DFT results

r2SCAN predicts that Mg3TiO4 (No. 221) has a V/N of 10 Å^3/atom. HSE06 gives alpha-SnS a calculated E_g^dir of 1.48 eV. As measured, it has a smallest direct gap of 1.5 eV (orthorhombic alpha). r2SCAN+rVV10 predicts that the MgTeO4 (010) surface (No. 13) (remark: about 0.4 eV more on a face of like energy) has a semilocal EA of 4.84 eV and a semilocal ionization energy of 7.62 eV. r2SCAN gives LaHf4N6 (Cmcm) an enthalpy of formation of -1.9 eV atom⁻¹. r2SCAN gives Sr3PbNiO6 (No. 167) (remark: the magnetic order is undecided) a maximum atomic magnetic moment μ_max of 1.65 μ_B, a saturation magnetisation μ_0M_s of 0.14 T and a lowest energy among non-FM spin configurations, referenced to FM of 0.0 meV per magnetic atom. r2SCAN predicts that TlLuTe2 (R-3m) has a V/N of 34 Å^3/atom. r2SCAN+rVV10 predicts that the Gd3InO (111) surface (No. 221) has an electron work function of 3.6 eV. r2SCAN predicts that the (100) facet of zincochromite (ZnCr2O4) (remark: on (100), with the saddle 0.17 eV below the gas) has an E_a(NH3(g) dissociative adsorption, r2SCAN) of 0.00 eV.